Computed values

Within PBE, Y2C2N4O [C2/c] is found to have a volume of 12.0 Å³/atom.
Experiment gives ZnO (P63mc) a volume of 11.90 Å³/atom (293 K, diffraction). ZnO [#166] was studied in r2SCAN+D3(BJ), where its volume equals 9.7 Å³/atom.
As measured, PtAs2 (Pa-3) has a volume of 17.70 Å³/atom (diffraction). PtAs$_2$ [#205] was studied in PBE, where its volume equals 18.7 Å³/atom.
Within PET-MAD-S 1.6 (machine-learned potential), Pt2In3Al [Cmmm] (-1.5% biaxial strain in the (001) plane) is found to have a volume of 20.5 Å³/atom.
Within PET-OMat-S (machine-learned potential), CSi7 [Amm2] is found to have a volume of 17.6 Å³/atom.
PdPtSbP [P3m1] was studied in PET-OMAD-S (machine-learned potential), where its volume equals 18.1 Å³/atom.
Experimentally, KAgO (I4/mmm) has a volume of 22.40 Å³/atom (diffraction). KAgO [#139] was studied in PET-OMat-S (machine-learned potential), where its volume equals 23.0 Å³/atom.
ordered CsPbBr$_{1.5}$I$_{1.5}$ [#47] was studied in SevenNet-0 (machine-learned potential), where its volume equals 47.9 Å³/atom.